Computed values

tetragonal ZrO₂ (zirconium(IV) oxide) (space group #137), +1.5% strain along the [110] axis, no transverse cell relaxation by DFT (PBEsol) -> average nearest-neighbor distance ⟨d_NN⟩ 2.080 angstrom, shortest center-to-vertex distance in the Zr coordination polyhedron 2.080 angstrom, d_max from Zr to its first coordination shell 2.080 angstrom
Hf2SnO6 (space group P-3m1) by DFT (PBEsol) -> formation enthalpy -2.9 eV/atom
monoclinic PtHfS₄ (space group #10) by rev-vdW-DF2 -> polycrystalline shear modulus in the Voigt-Reuss-Hill approximation 24.23 GPa, E_Hill 60.69 GPa, VRH Poisson's ratio 0.252
monoclinic Sn₄Se₅S₃ (space group #8), +1% [100] uniaxial strain by DFT (PBE) -> unit-cell parameter a 13.41 angstrom, b 7.582 angstrom, length of lattice vector c 7.797 angstrom, mass per unit volume 4.964 g/cm3, average nearest-neighbor distance ⟨d_NN⟩ 2.671 angstrom, shortest center-to-vertex distance in the Sn coordination polyhedron 2.615 angstrom
rhombohedral Al₈BSi₅ (space group #166) by DFT (PBE) (remark: doubtful: it includes the strain energy of another functional's geometry) -> formation enthalpy 0.3 eV/atom
monoclinic Sn₂K₂Se₅ (space group #15), -1% (010) biaxial strain by DFT (PBEsol) -> effective mass of electrons 0.21 m_e
AlSc2N3 (space group Immm), at 6 GPa by DFT (PBE) -> calculated bandgap energy 0.5 eV
HfGeO4 (space group P321), at 0.5 GPa by r2SCAN meta-GGA -> unit-cell parameter a 5.359 angstrom, length of lattice vector c 10.09 angstrom, mass per unit volume 4.168 g/cm3, average nearest-neighbor distance ⟨d_NN⟩ 1.815 angstrom, ⟨d_NN⟩ (Hf site, 4-fold coordination) 1.928 angstrom
rutile (titanium(IV) oxide) by r2SCAN0 -> calculated bandgap energy 4.4 eV; vs experiment: band gap = 3.0 eV (rutile, bulk)
trigonal TiZr₂O₆ (space group #164) by LAK -> directionally averaged hole effective mass (harmonic mean) 0.735 m_e
CdIn2GeO6 (space group P-6m2) by DFT-LDA -> mass per unit volume 6.686 g/cm3, average nearest-neighbor distance ⟨d_NN⟩ 1.978 angstrom, unit-cell parameter a 3.462 angstrom, length of lattice vector c 12.22 angstrom, ⟨d_NN⟩ (Cd site, 5-fold coordination) 2.164 angstrom
Pb2SeTe (space group R-3m), at 2 GPa by PET-MAD-S 1.6 (machine-learned potential) -> lowest ω_opt(Γ) (< 0 if imaginary) 53.35 1/cm
orthorhombic CuPbSrO₃ (space group #44) by PBE+D3 -> volume per atom 15 Å3/atom
monoclinic PbSnGe₂ (space group #8) by PET-OMat-S (machine-learned potential) -> polycrystalline shear modulus in the Voigt-Reuss-Hill approximation 21.53 GPa, E_Hill 54.75 GPa, VRH Poisson's ratio 0.271, polycrystalline longitudinal sound velocity 3.334 km s⁻¹, transverse sound velocity v_t of the polycrystalline aggregate 1.868 km s⁻¹, Debye temperature Θ_D from the average sound velocity 195.6 K
rhombohedral AlScN₂ (space group #166) by rev-vdW-DF2 (remark: without LO-TO splitting) -> highest Γ-point phonon frequency 683 1/cm
rocksalt gallium mononitride, under biaxial strain of -4.5% in the (001) plane, other dimensions fixed by DFT-LDA (remark: without LO-TO splitting) -> highest Γ-point phonon frequency 440 1/cm; vs experiment: unstrained GaN (F-43m): highest zone-centre phonon = 552 cm⁻¹
tetragonal WP (tungsten monophosphide) (space group #109) by DFT (PBEsol) -> volume per atom 14 Å3/atom; vs experiment: WP (Pnma): volume = 14.39 Å³/atom (diffraction)
hexagonal tungsten mononitride (space group #187), -1.5% [112̄0] uniaxial strain by MACE-MPA-0 (machine-learned potential) -> strain energy per atom 4.021 meV per atom, uniaxial tensile stress (negative in compression) -8.935 GPa
hexagonal Ir₂Co₃Cr₃ (space group #187) by RPBE (remark: doubtful: it includes the strain energy of another functional's geometry) -> formation enthalpy 0.0 eV/atom
TiSe₂ (titanium(IV) selenide), 2D slab, -1% equibiaxial in-plane strain by r2SCAN meta-GGA (remark: doubtful) -> WF 5.4 eV
cubic InTi₃N (space group #221), +0.75% [110] uniaxial strain by r2SCAN meta-GGA -> volume per atom 15 Å3/atom
orthorhombic GaIn₃P₄ (space group #38), -1.5% (001) biaxial strain by HSE06@PBE -> calculated direct gap E_g,dir 1.358 eV; vs experiment: In0.75Ga0.25P (P63mc): band gap = 1.6 eV (nanostructure, 10 K, photoluminescence assigned to band-to-band emission)
Ga4AlAs5 (space group I-4) by r2SCAN+D3(BJ) -> directionally averaged hole effective mass (harmonic mean) 0.152 m_e
orthorhombic InScYN₃ (space group #44), [001]–[100] shear strain: +5.4% by DFT (PBEsol) -> average nearest-neighbor distance ⟨d_NN⟩ 2.233 angstrom, shortest center-to-vertex distance in the N coordination polyhedron 2.189 angstrom, d_max from N to its first coordination shell 2.614 angstrom